{"compound": "Mg4Ir4Ga2SiGe", "space_group": "I4mm", "method": "r2SCAN", "mean density of states in a window of roughly ±0.4 eV centred on EF [states/eV per atom]": 0.255}
{"compound": "Ba2TlSbO6", "space_group": "Fm-3m", "system": "(001)-plane biaxial strain: -4.5%", "method": "r2SCAN", "energy relative to the unstrained structure [meV atom⁻¹]": 57.94, "avg. in-plane stress (+ = tension) [GPa]": -15.28}
{"compound": "Hg3SnSe3Te", "space_group": "Amm2", "method": "PBEsol", "V/N [Å3/atom]": 25}
{"compound": "C5H5Br2N", "space_group": "Pca21", "measured": "volume 13.58 Å³/atom (297 K, diffraction)", "method": "r²SCAN+D3(BJ)", "V/N [Å3/atom]": 13}
{"compound": "Ca2Cu3Ga", "space_group": "R-3m", "method": "HSE06", "mean density of states in a window of roughly ±0.2 eV centred on EF [states/eV per atom]": 0.492}
{"compound": "Ba2BiNbO6", "space_group": "R3", "method": "r²SCAN+rVV10", "V/N [Å3/atom]": 17}
{"compound": "InSeS", "space_group": "P21/c", "method": "PBEsol+D3", "computed direct band gap [eV]": 1.538}
{"compound": "C14H4S12", "space_group": "P21", "system": "-0.8% [100] uniaxial strain", "method": "rVV10", "remark": "doubtful: the cell isn't fully relaxed", "energy relative to the unstrained structure [meV atom⁻¹]": 0.133, "uniaxial stress (tension positive) [GPa]": -0.211}
{"compound": "Ti3VC4", "space_group": "Cmmm", "method": "revTPSS", "mean density of states in a window of roughly ±0.2 eV centred on EF [states/eV per atom]": 0.316}
{"compound": "A15 Nb3Al", "space_group": "Pm-3n", "measured": "formation enthalpy -77 kJ/mol, or -0.2 eV/atom (powder, 298 K, Knudsen effusion vapour pressure)", "method": "AM05", "formation enthalpy [eV per atom]": -0.2}
{"compound": "Sc3Ni2Cd", "space_group": "P4/mmm", "method": "PBEsol", "lowest ω_opt(Γ) (< 0 if imaginary) [1/cm]": 81.49}
{"compound": "Cd4SnTe5", "space_group": "I4/mmm", "method": "PBEsol", "formation enthalpy [eV per atom]": -0.3}
{"compound": "BaVNiP2", "space_group": "I-4m2", "system": "(001)-plane biaxial strain: +2%", "method": "LDA", "V/N [Å3/atom]": 19}
{"compound": "Ag2SnSbSe4", "space_group": "P2/m", "method": "r2SCAN", "minimum first-shell coordination distance d_min of Se [angstrom]": 2.829, "first-shell Se bond distance (max.) [angstrom]": 2.890}
{"compound": "Ba3Al2Ge2", "space_group": "Immm", "method": "HISS", "V/N [Å3/atom]": 32}
{"compound": "HfTeF2", "space_group": "Pmmn", "method": "HSE06", "computed direct band gap [eV]": 1.050}
{"compound": "LaIrFeB2", "space_group": "I-4m2", "method": "MACE-MPA-0 (machine-learned potential)", "lowest ω_opt(Γ) (< 0 if imaginary) [1/cm]": 84.22}
{"compound": "Ag3PS4", "space_group": "Pmn21", "system": "+2.25% shear, axes [001] and [010]", "measured": "unstrained Ag3PS4 (Pmn21): optical gap 2.43 eV (at room temperature, by diffuse reflectance)", "method": "HSE06", "computed energy gap [eV]": 2.3}
{"compound": "C6N6O3", "space_group": "P21", "method": "r²SCAN+rVV10", "remark": "doubtful", "hole effective mass (harmonic mean over directions) [m_0]": 4.967}
{"compound": "RuAs4", "space_group": "C2221", "method": "HSE06", "computed direct band gap [eV]": 1.324}
{"compound": "WCo7", "space_group": "Fm-3m", "method": "OFR2", "magnetization M [μ_B/atom]": 1.0}
{"compound": "CdSnSeTe", "system": "ultrathin sheet, in-plane strain: +1%, biaxial", "method": "PBEsol", "energy relative to the unstrained structure [meV atom⁻¹]": 0.724, "mean in-plane stress (σxx + σyy)/2 (negative in compression) [N/m]": 0.445}
{"compound": "La4Ti3O12", "space_group": "R-3", "method": "WC", "remark": "doubtful: it includes the strain energy of another functional's geometry", "formation enthalpy [eV per atom]": -3.6}
{"compound": "Pb3HgTe4", "space_group": "P4/mmm", "system": "at a pressure of 2 GPa", "method": "SCAN", "remark": "doubtful: the average over energy may be far from the value at the Fermi level itself, and can even change the other way", "mean density of states in a window of roughly ±0.2 eV centred on EF [states/eV per atom]": 0.349}
{"compound": "Si2HCl5", "space_group": "P21/c", "system": "at 0.5 GPa", "method": "vdW-DF2", "hole effective mass (harmonic mean over directions) [m_0]": 2.574}
{"compound": "C14H9I", "space_group": "Pnma", "system": "at a pressure of 3 GPa", "measured": "C14H9I (Pnma): a = 23.161, b = 9.844, c = 4.833 Å (293 K, diffraction, on the paper's own axes)", "method": "r²SCAN+D3(BJ)", "cell length a [angstrom]": 22.52, "cell length b [angstrom]": 8.955, "unit-cell parameter c [angstrom]": 4.581, "crystal density [g/cm^3]": 2.186, "average nearest-neighbor distance ⟨dNN⟩ [angstrom]": 1.172, "minimum first-shell coordination distance d_min of H [angstrom]": 1.078}
{"compound": "WS3", "space_group": "P-1", "method": "r²SCAN+D3(BJ)", "V/N [Å3/atom]": 19}
{"compound": "YScN2", "space_group": "C2/m", "method": "PBEsol", "V/N [Å3/atom]": 13}
{"compound": "CsHgTlCl6", "space_group": "P312", "system": "+1% [11-20] uniaxial strain", "method": "PET-MAD-S 1.6 (machine-learned potential)", "V/N [Å3/atom]": 36}
{"compound": "TiWInC", "space_group": "P63mc", "method": "LDA", "V/N [Å3/atom]": 14}
{"compound": "In7GaTe3Se5", "space_group": "P3m1", "system": "at a pressure of 3 GPa", "method": "HSE06+D3", "computed energy gap [eV]": 0.8}
{"compound": "ScMn2Ga4", "space_group": "I4/mmm", "method": "MS-B86bl", "magnetization M [μ_B/atom]": 0.7}